DFT results

Ca7HgGe16O40 (P1) | HSE | atomic volume: 11.4 Å³ per atom
NaFe3O5 (Cmcm) | r2SCAN+U | atomic volume: 10.4 Å³ per atom
Sr2GaBr (Cmcm) | r2SCAN+rVV10 | atomic volume: 31.6 Å³ per atom
Ga<sub>2</sub>Si<sub>3</sub>O<sub>8</sub> (P-1, triclinic) | r²SCAN | atomic volume: 14.3 Å³ per atom
Sb<sub>2</sub>TeSe<sub>2</sub> (R3m, rhombohedral) | r2SCAN+rVV10 | atomic volume: 29.1 Å³ per atom [observed: volume 28.79 Å³/atom (diffraction)]
Sc<sub>3</sub>Hf<sub>5</sub>N<sub>8</sub> (R-3m, rhombohedral) | r²SCAN | atomic volume: 11.5 Å³ per atom
CaMn(CO<sub>3</sub>)<sub>2</sub> (R-3, rhombohedral) | r²SCAN | atomic volume: 11.2 Å³ per atom
GdIr (Cmcm, orthorhombic) | r²SCAN | atomic volume: 21.9 Å³ per atom